First-principles data

When w-BN [P63mc] (+3.38% shear strain between [1-100] and [11-20]) is calculated with r²SCAN+D4 (remark: without LO-TO splitting), the highest Γ-point phonon frequency is 1152 cm⁻¹. As measured, unstrained BN (hexagonal layered (h-BN), P63/mmc) has a highest zone-centre phonon of 1365 cm⁻¹ (powder, Raman spectroscopy).
When AgCu2I4 [P-42m] (+1.2% (001) biaxial strain) is calculated with DFT (PBEsol), the theoretical energy gap is 0.0 eV.
We ran DFT (PBEsol) on rock-salt SrTe [Fm-3m] and found that its average lattice thermal conductivity at room temperature is 9.444 W/m-K and its Tr(κ_L)/3 at room temperature with zero isotopic mass variance is 9.757 W/m-K.
We ran DFT (r2SCAN) on ordered Ga1.5Al0.5PBi [R3m] and found that its density of states within about 0.2 eV of the Fermi energy is 0.077 states/eV per atom.
When SnHg3ZnS5 [R3m] is calculated with hybrid DFT (HSE06), the theoretical minimum vertical band gap is 0.858 eV and the harmonic mean of the directional hole effective masses is 0.330 m₀.
When inverse Heusler Mn2FeAl [F-43m] is calculated with hybrid DFT (HSE06), the density of states within about 0.2 eV of the Fermi energy is 0.382 states/eV per atom, the spin polarization near the Fermi level is -40.21 % and the maximum local spin moment is 4.302 μB.
When VF2Cl2 [P2/c] (pressure: 3 GPa) is calculated with r²SCAN+D3(BJ) (remark: doubtful: two programs disagree under rVV10), the cell parameter along the b axis is 7.273 angstrom, the shortest bond length from F to its first coordination sphere is 1.869 angstrom and the maximum distance from F to its first-shell neighbors is 1.869 angstrom.
When AlIn3P3Sb [Pm] (-2.4% uniaxial strain along [100]) is calculated with r²SCAN+SOC, the mean atomic volume is 26 Å³ per atom.